Computed values

Calculations on rock-salt ZrC with r2SCAN yield an atomic volume of 13 Å³/atom. In the lab, it shows a volume of 12.98 Å³/atom (298 K, diffraction).
Calculations on zinc-blende InP in F-43m, #216 (-2% biaxial strain in the (001) plane) with PET-OMat-S+D3(BJ) (machine-learned potential) yield an E_strained − E_unstrained of 5.556 meV per atom and a ⟨σ∥⟩ (tension positive) of -1.773 GPa.
With PBE, we obtain for CsNaSnN2 in P-4m2, #115 (remark: doubtful: it includes the strain energy of another functional's geometry) a ΔHf of 0.4 eV per atom.
With GFN1-xTB (tight binding), we obtain for Ge3SiC2 in P3m1, #156 (at 2 GPa) an atomic volume of 16 Å³/atom.
With r2SCAN, we obtain for TiSiC2 in P3m1, #156 (+2% biaxial strain in the (0001) plane) an ε(0) of 18.
With PBEsol, we obtain for CsBrF in I4/mmm a computed minimum direct band gap of 2.655 eV.
With PBEsol+D3, we obtain for CdZnS2 in R3m, #160 an atomic volume of 22 Å³/atom.
With r2SCAN, we obtain for ZrTiO4 in Pmmn an atomic volume of 11 Å³/atom.
Calculations on Na6S5O in P3, #143 with WC yield a ΔHf of -1.0 eV per atom.
With PBE, we obtain for HfSiC2 in R3m, #160 an atomic volume of 13 Å³/atom.
With PBE, we obtain for CaZn3O4 in R3m, #160 a ΔHf of -1.7 eV per atom.
Calculations on InGaS2 in I222, #23 (on the lattice of InGaSe2) with r2SCAN yield a mean nearest-neighbor separation of 2.586 angstrom and a ⟨dNN⟩ (S site, 2-fold coordination) of 2.419 angstrom.